Simulation summary

## Mg27Ni8TcO36 (space group P4/mmm)
r²SCAN+U results
calculated band gap: 0.8 eV

## AgCu2TaTe2Se2 (space group Cmm2)
DFT-r2SCAN results
heat of formation: -0.4 eV per atom

## Y2Zr5N8 (space group R-3m)
DFT-r2SCAN results
shear modulus: 103 GPa
modulus of elasticity in tension: 264 GPa

## Zr2HSe (space group P4/nmm)
r²SCAN+rVV10 results
shear modulus: 57 GPa
modulus of elasticity in tension: 144 GPa

## Ca3Sn2O7 (space group Cmc21), Na_Ca center
the study of a defect (r²SCAN, along one configuration coordinate) results
total Huang-Rhys (HR) factor of the defect centre: 22.5
acceptor-related photoluminescence bandwidth (room temperature): 0.66 eV

## Sr2Mg2As2S (space group R-3m)
r²SCAN+rVV10 results
ρ: 3.78 g/cm³
energy above the lowest-energy combination of other phases: 5 meV atom⁻¹
cohesive energy: 3.92 eV per atom

## TaW3B4 (space group Pm)
DFT-PBEsol results
shear modulus: 175 GPa
modulus of elasticity in tension: 449 GPa

## Er6Pd2Si (space group P-62m)
BEEF-vdW results
heat of formation: -0.5 eV per atom

## Ti2Ru3Sb (space group P-3m1)
DFT-r2SCAN results
bulk modulus K: 212 GPa

## Y4MgGaSi2 (space group I4/mcm)
DFT-r2SCAN results
remark: the magnetic order is undecided
magnetization M: 0.1 Bohr magnetons per atom

## Ca9Fe2N8 (space group C2/m)
DFT-r2SCAN results
average volume per atom: 17 Å³/atom

## BaPt (space group Fm-3m)
DFT-r2SCAN results
heat of formation: -0.8 eV per atom

## InGaN2 (space group Pmc21), (010) surface
DFT-r2SCAN results
E_surf: 1.6 J/m²

## Ba24HgHf5O36 (space group P-1), (110) surface
DFT-r2SCAN results
E_surf: 0.7 J/m²

## K3LaIrO6 (space group R-3c)
r²SCANh results
magnetization M: 0.0 Bohr magnetons per atom

## NiRuSbTe3 (space group P21)
DFT-r2SCAN results
shear modulus: 55 GPa
modulus of elasticity in tension: 136 GPa

## Fe8SnSe18 (space group C2/c)
DFT-PBEsol results
ρ: 7.24 g/cm³

## Ca6Y2O9 (space group P-31m)
DFT-r2SCAN results
bulk modulus K: 108 GPa

## Ba2Cu3O6 (space group P42212)
DFT-r2SCAN results
average surface energy γ_avg of the Wulff particle: 0.69 J/m²
area fraction of the dominant facet family in the Wulff shape: 66 %
Wulff shape flatness: 1

## Li4GaAl3O8 (space group C2)
DFT-r2SCAN results
calculated band gap: 5.0 eV

## ThCr2Si2-type SrCo2Si2
DFT-r2SCAN results
√⟨v_F²⟩: 5.29 10⁵ m/s

## Ti3ZnGa6Al2 (space group P4/mmm)
DFT-r2SCAN results
ρ: 6.23 g/cm³
energy above the lowest-energy combination of other phases: 47 meV atom⁻¹
cohesive energy: 3.69 eV per atom
electronic density of states at the Fermi level N(EF): 0.42 per eV per atom

## SrBON (space group P21/c)
an estimate of Ce³⁺'s light (r²SCAN+U ΔSCF and a learned potential's force constants, scaled to measurement) results
predicted energy of the 5d–4f luminescence of Ce³⁺: 3.02 eV

## Ti2SnB3 (space group P-3m1)
DFT-r2SCAN results
magnetization M: 0.0 Bohr magnetons per atom